LiMgH3 in R3c, (11-20) surface, 7.4 Å film by HSE06 => theoretical electronic band gap 3.96 eV
SiGe in Pnma, (100) surface, 9.8 Å film, hydrogen-capped by PBE => theoretical electronic band gap 0.64 eV; vs experiment: Si0.5Ge0.5 (alloy, amorphous): optical gap 1.43 eV (film, hydrogenated a-Si,Ge:H, about 50 at.% Ge, magnetron sputtered, Tauc plot)
In₂PAs(11-20) in P3m1, film 4.2 angstroms in thickness by HSE06@PBE => theoretical electronic band gap 2.48 eV
Ge3Si2C in Cm, (010) surface, 5.4 Å film by r2SCAN => theoretical electronic band gap 0.00 eV
Ba₂SnTiO₆ in Fm-3m by GW (G0W0@PBEsol) => theoretical electronic band gap 4.36 eV
LaPd₂Sb₂(100) in P4/nmm, film 4.6 angstroms in thickness by LDA => theoretical electronic band gap 0.00 eV; vs experiment: bulk LaPd2Sb2 (CaBe2Ge2 type, P4/nmm): band gap 0 eV (a metal, no gap)
Li₂SeS in P6₃mc by PBEsol => theoretical electronic band gap 0.39 eV
B3 AlP(110), film 3.9 angstroms in thickness by r2SCAN => theoretical electronic band gap 2.66 eV; vs experiment: bulk AlP (F-43m): band gap 2.45 eV (300 K, indirect)
CdCl2-type NiI₂, 2D sheet, N = 2 layers by rev-vdW-DF2 (remark: not the ground state; doubtful: the gap is so narrow that the bands may be crossed or inverted) => theoretical electronic band gap 0.04 eV; vs experiment: NiI2 (R-3m): band gap 2.3 eV (film, 1 layer, scanning tunnelling spectroscopy)
TiGeO4 in P63mc by HSEsol => theoretical electronic band gap 6.08 eV
PbSe in Cmcm, sheet, 1 layer by LDA => theoretical electronic band gap 1.22 eV; vs experiment: bulk PbSe (cubic, Fm-3m): band gap 0.28 eV (direct)
MgO by HSE06 => theoretical electronic band gap 6.48 eV; vs experiment: band gap 7.8 eV (rock-salt, approximate)